Computed values

HISS run on FrLuS2, (11-20) slab, film thickness ~8 Å, plane indexed on the ordered lattice, K replacing the outermost Fr atoms finished: electron affinity = 1.9 eV
PET-MAD-S 1.6 (machine-learned potential) run on MoW3Sb6 (space group Cm) finished: volume = 21 Å³/atom
DFT-r2SCAN run on MgTi2C(11-20) surface (space group R-3m), film 7.7 angstroms in thickness finished: surface energy = 2.3 J/m2
HISS run on trirutile-type nickel antimonate finished: largest spin moment on one atom = 1.783 μB [measured: ordered moment 1.6 μB (for Ni, 1.5 K, neutron powder diffraction)]